Simulation summary

At the PBEsol level, calcite-type aluminum orthoborate (R-3c) shows a static permittivity of 8.5.
At the PBE+D3(BJ) level, SnSSe (P-3m1) (remark: doubtful) shows a static permittivity of 18.3.
At the PBE level, wurtzite cuprous chloride (P63mc) (remark: doubtful) shows a static permittivity of 9.2. When CuCl (γ, F-43m) is measured, the static permittivity is 7.9.
According to PBEsol, Al3PAs2 (Imm2) (-1% uniaxial strain along [010]) has a static permittivity of 11.2.
At the PBE+D3(BJ) level, cadmium(II) chloride (R-3m) (+1% uniaxial strain along [11-20]) shows a static permittivity of 7.0.
According to PBEsol, ordered In0.5Al0.5P (P3m1) (+1% biaxial strain in the (11-20) plane) has a static permittivity of 12.0.
At the PBEsol level, AgLaO2 (R-3m) (at 2.5 GPa) shows a static permittivity of 11.2.
At the r²SCAN level, AgYCs2F6 (Fm-3m) (+4.5% biaxial strain in the (110) plane, other dimensions held) shows a static permittivity of 16.3.
At the PBEsol level, LiNCO (R3m) shows a static permittivity of 7.9.
According to LDA, zinc blende ZnS (F-43m) has a static permittivity of 8.8. When it is measured, the static permittivity is 8.4 (cubic).
According to PBEsol, scheelite strontium tungstate (I41/a) has a static permittivity of 9.4. When it is measured, the static permittivity is 7.9 (ceramic, microwave frequency).
At the PBE level, barium hydride bromide (P4/nmm) shows a static permittivity of 10.1.
According to PBEsol, ordered Sn0.5Ge0.5O2 (Cmmm) (-2% biaxial strain in the (001) plane) (remark: doubtful) has a static permittivity of 13.5.
According to PBE, LaTiBiO6 (P312) has a static permittivity of 30.4.
According to PBEsol, ordered Hf0.5Zr0.5O2 (Pban) (remark: doubtful) has a static permittivity of 58.6. Experiment gives Hf0.5Zr0.5O2 (orthorhombic Pca2_1 (ferroelectric), Pca21) a static permittivity of 32 (film, 10 nm, 300 K, capacitance-electric field measurement).
At the PBEsol level, BSbO4 (I41/amd) shows a static permittivity of 12.1.
At the PBEsol level, Li8GeO6 (R-3) shows a static permittivity of 11.0.
At the r²SCAN level, cubic perovskite cesium cadmium fluoride (Pm-3m) shows a static permittivity of 8.0.
According to PBE+D3(BJ), LaLiO2 (P4/mmm) (remark: doubtful) has a static permittivity of 74.6.
At the PBE level, ScSi2NbO8 (I-4m2) (on the lattice of LuSi2NbO8) shows a static permittivity of 18.9.
According to r²SCAN, beta-Si3N4 (P63/m) has a static permittivity of 7.7. As measured, it has a static permittivity of 9.12 (β, at 10 GHz).
According to r²SCAN, copper diphosphide (P21/c) (+2.4% uniaxial strain along [010]) (remark: doubtful) has a static permittivity of 15.1.
At the PBEsol level, Na2GeO3 (Cmc21) shows a static permittivity of 6.1.
At the PBE level, ordered Al0.75In0.25Sb (P-43m) (remark: doubtful) shows a static permittivity of 15.4.